{"formula": "B2EuS4", "sg": "I422, #97", "xc": "r2SCAN+rVV10", "volume [Å³/atom]": 19, "expt.": "B2EuS4 (P21/c): volume 18.42 Å³/atom (diffraction)"}
{"formula": "As4La2Zn", "sg": "P-4m2, #115", "xc": "r²SCAN", "volume [Å³/atom]": 24}
{"formula": "Cs2BeF4", "sg": "Fd-3m", "xc": "PBE", "volume [Å³/atom]": 20}
{"formula": "ISbTe", "sg": "C2/m, #12", "xc": "optB86b-vdW", "volume [Å³/atom]": 35, "expt.": "volume 34.63 Å³/atom (diffraction)"}
{"formula": "Th3Fe", "sg": "Cmcm", "xc": "LDA", "volume [Å³/atom]": 24}
{"formula": "OPb", "sg": "Pmn2_1, #31", "xc": "HSE06+D3", "volume [Å³/atom]": 18, "expt.": "OPb (P4/nmm): volume 19.83 Å³/atom (295 K, diffraction)"}
{"formula": "Ca3Cl6P8Si8", "sg": "C2, #5", "xc": "r2SCAN+rVV10", "volume [Å³/atom]": 24}
{"formula": "Br4CaSr", "sg": "P2/m, #10", "xc": "optB86b-vdW", "volume [Å³/atom]": 34}
{"formula": "CrLa2N6Re", "sg": "Fm-3m, #225", "xc": "r²SCAN", "volume [Å³/atom]": 12}
{"formula": "CuMoTi4", "sg": "P4/mmm, #123", "xc": "r²SCAN", "volume [Å³/atom]": 16}
{"formula": "VMn6Ir6", "sg": "Cmmm", "xc": "r²SCAN", "volume [Å³/atom]": 14}
{"formula": "NdRbTe4", "sg": "P4/nbm, #125", "xc": "PBE", "volume [Å³/atom]": 38, "expt.": "volume 36.10 Å³/atom (diffraction)"}
{"formula": "F6LuV", "sg": "Imma, #74", "xc": "r2SCAN+U", "volume [Å³/atom]": 21}
{"formula": "Cs3F12V4", "sg": "R3m, #160", "xc": "r2SCAN+U", "volume [Å³/atom]": 17}
{"formula": "BeSc4Si5", "sg": "P4/m, #83", "xc": "r²SCAN", "volume [Å³/atom]": 16}
{"formula": "KRh(CN)2", "sg": "Amm2", "xc": "r²SCAN", "volume [Å³/atom]": 17}
{"formula": "ThNF", "sg": "F-43m", "xc": "r²SCAN", "volume [Å³/atom]": 15}
{"formula": "CaNiO2", "sg": "R-3m, #166", "xc": "r²SCAN", "volume [Å³/atom]": 11}
{"formula": "Cr2NaO5", "sg": "C2/c, #15", "xc": "r²SCAN", "volume [Å³/atom]": 12}
{"formula": "BaTeS2", "sg": "P-421m", "xc": "PBE", "volume [Å³/atom]": 28}
{"formula": "Cl5Sb", "sg": "C2/m, #12", "xc": "r2SCAN+D4", "volume [Å³/atom]": 28, "expt.": "Cl5Sb (P63/mmc): volume 32.43 Å³/atom (diffraction)"}
{"formula": "Pt4Sb4Ti3", "sg": "I-42m, #121", "xc": "r²SCAN", "volume [Å³/atom]": 21}
{"formula": "BaRu2Sb2", "sg": "P4/nmm, #129", "xc": "PBE", "volume [Å³/atom]": 23}
{"formula": "AgCuS", "sg": "P2_1/m, #11", "xc": "r²SCAN", "volume [Å³/atom]": 17, "expt.": "AgCuS (Pmc21): volume 17.63 Å³/atom (120 K, diffraction)"}
{"formula": "La2MgZn2", "sg": "P4/mbm, #127", "xc": "r²SCAN", "volume [Å³/atom]": 27}
{"formula": "CuMnVO5", "sg": "C2/c", "xc": "r2SCAN+U", "volume [Å³/atom]": 12}
{"formula": "K2U3O9", "sg": "P4mm", "xc": "r2SCAN+U", "volume [Å³/atom]": 17}
{"formula": "BiSb2Se2", "sg": "C2/m, #12", "xc": "r2SCAN+D4", "volume [Å³/atom]": 30}
{"formula": "LiCl·H2O", "sg": "Pmm2, #25", "xc": "r2SCAN+rVV10", "volume [Å³/atom]": 11, "expt.": "LiH2ClO (Cmcm): volume 11.10 Å³/atom (diffraction)"}
{"formula": "Br3KMn", "sg": "I4/mcm, #140", "xc": "r2SCAN+U+rVV10", "volume [Å³/atom]": 29}
{"formula": "MnCrGeO6", "sg": "C2/m", "xc": "r2SCAN+U", "volume [Å³/atom]": 9}
{"formula": "cubic F6K2Mn", "xc": "r2SCAN+U", "volume [Å³/atom]": 15}